Calculated properties

| Formula | Symmetry | Case | Functional | Remark | Calculated energy gap [eV] | measured |
|---|---|---|---|---|---|---|
| In4Sn4SbAs3 | P-43m | - | DFT-HSE06 | - | 0.00 | - |
| half-Heusler YNiBi | - | (001) biaxial strain, ε = +2% | DFT-r2SCAN | - | 0.17 | - |
| RbCaSbBr6 | P312 | - | DFT-HSE06 | - | 3.89 | - |
| Ca4MgCdP2As2 | Cm | +1% (001) biaxial strain, out-of-plane dimension fixed | r²SCANh | - | 2.16 | - |
| InAlPAs | Pmm2 | at 1.5 GPa | HSE06@PBE | - | 1.76 | - |
| strontium stannate | P4/mbm | at the lattice parameters of CaSnO3 | DFT-HSE06 | - | 4.01 | unstrained SrSnO3 (Pnma): band gap 3.93 eV |
| CuZnHgBS4 | I-4 | at the lattice parameters of CuZnHgBSe4 | mBJ | - | 0.50 | - |
| bismuth nickelate | R3c | [0001] axis strained uniaxially by +1% | DFT-HSE06 | - | 0.00 | unstrained BiNiO3 (triclinic distorted perovskite, P-1): band gap 1.1 eV (powder, soft X-ray emission and absorption) |
| Au2GaGe2 | Cmc21 | - | HSEsol | - | 0.00 | - |
| Zr3HfSe2Te6 | P2/m | (010) biaxial strain, ε = +2.4% | DFT-HSE06 | - | 0.00 | - |
| ZnMn2TiO6 | R3 | +0.75% biaxial strain in the (0001) plane | rMS-RPBEl | - | 1.33 | - |
| TiZr3SSe7 | P3m1 | +3.6% biaxial strain in the (0001) plane, other dimensions held | DFT-r2SCAN | - | 0.41 | - |
| In3GaP4O16 | C2 | - | WC | - | 2.62 | - |
| Ag3AsO3 | R3c | - | DFT-r2SCAN | - | 2.09 | - |
| TiSi2O6 | C2 | - | DFT-HSE06 | - | 6.04 | - |
| CaSb4 | P2_1/c | - | DFT-HSE06 | - | 0.67 | - |
| MgCd2Zn2O5 | C222 | - | TPSS | - | 0.58 | - |
| BiAlH6 | Fm-3m | - | TASK | - | 0.36 | - |
| MnFe8Co3Pd4 | P4mm | - | DFT-PBEsol | - | 0.00 | - |
| Cu2AlGaO4 | R-3m | - | GAM | - | 1.28 | CuAl0.5Ga0.5O2 (alloy, R-3m): band gap 2.84 eV (optical absorption) |
| ZnHg3Se2Te2 | Cmm2 | - | B1WC | doubtful: the k-mesh, or the interpolation on it, may be too coarse | 0.41 | - |
| NaAlSe2 | I-42d | +1.6% uniaxial strain along [110], other dimensions held | SCAN+rVV10 | - | 3.20 | - |
| Sc3AlO6 | R3 | - | DFT-HSE06 | - | 6.20 | - |
| TaNi | Pnma | - | r²SCAN+rVV10 | - | 0.00 | - |